MgZn2Te3, (100)-oriented slab, about 11 Å thick ({110} on the underlying cubic axes), with O for the outermost Te | DFT-PBEsol | average nearest-neighbor distance 2.187 Å | thickness excluding van der Waals radii 6.881 Å | separation between a replacement atom and the closest atom in the rest of the thin film 1.832 Å
(100)-oriented monoclinic PbSnS2 surface (C2/m, #12), 20.6 Å film | r²SCAN+rVV10 | EA 3.70 eV
marcasite-type iron diselenide | DFT-PBEsol | V/N 15.9 Å3/atom; vs expt.: volume 16.48 Å³/atom (50 K, diffraction)
(100)-oriented monoclinic GaAlO3 surface, 11.9 Å film | DFT-PBEsol | calculated E_gap 3.01 eV; vs expt.: GaAlO3 (alloy, R-3c): band gap 6.45 eV (film, XPS energy-loss onset)
tetragonal TiHf2C2N (I4mm, #107), neutral N vacancy defect, 30-atom cell | RPBE | average DOS within approximately ±0.4 eV of the Fermi level 0.230 states/eV per atom
monoclinic ordered Hf0.5Zr0.5O2 (P2_1, #4) | DFT-PBEsol | V/N 11.1 Å3/atom
(100)-oriented tetragonal TiMoC surface (I-4m2, #119), 6.3 Å film | DFT-PBEsol | specific surface energy 2.39 J/m2
Bi4AsTeSe3Br (Cm) | PET-OMat-S+D3(BJ) (machine-learned potential) | Hill shear modulus 15.60 GPa | VRH Young's modulus 39.49 GPa | highest zone-center phonon frequency of the computed cell 172.4 cm^-1 | excess enthalpy over a mechanical mixture of C2/m Bi4AsTe4Br and C2/m Bi4AsSe4Br 3.525 meV atom⁻¹
rhombohedral NaLiTaNbO6 (R3, #146) | DFT-PBEsol (remark: doubtful: it includes the strain energy of another functional's geometry) | excess enthalpy over a mechanical mixture of R3 Li2TaNbO6 and R3 Na2TaNbO6 15.57 meV atom⁻¹
rock-salt NaF (Fm-3m), neutral Na interstitial, 32-atom cell | hybrid DFT (HSE06) (remark: doubtful: the moment doesn't fit the electron count, so bands are partly filled on this k-mesh) | calculated widest band gap in the vicinity of the Fermi level 7.881 eV | calculated ε(lowest unoccupied) − ε(highest occupied) 0.000 eV | net μ_spin per cell 0.750 μB | largest single-site spin moment (m_max) 0.036 μB; vs expt.: undoped NaF (Fm-3m): band gap 11.0 eV
tetragonal PbCd2Sn2S5 (I4/mmm, #139) | DFT-PBE | calculated E_gap 0.00 eV
B2S2Te (I41md) | PBE+D3(BJ) | calculated widest band gap in the vicinity of the Fermi level 1.785 eV | calculated ε(lowest unoccupied) − ε(highest occupied) 1.785 eV
cubic ordered Si0.5Sn0.375Ge0.125 (P-43m, #215), neutral Sn self-interstitial, 32-atom cell, from the pure elements | PET-OMat-S (machine-learned potential) | defect formation energy 2.49 eV
A15 Nb3Pt (Pm-3n, #223), substitutional Pd impurity at the Pt site, 1 in 8 | DFT-PBEsol | lattice constant a 5.127 Å | mean dopant-site bond length (CN = 12) 2.872 Å | relative change in mean atomic volume 0.031 %
NbO (Pm-3m), Ta substituting for Nb, 1 in 12 | PET-OMAD-S (machine-learned potential) | substitution energy E_sub 0.02 eV
monoclinic Sc2In4O9 (Cm, #8) | SevenNet-0 (machine-learned potential) | polycrystalline transverse sound velocity 2.580 km/s | Debye temperature from elastic constants 375.0 K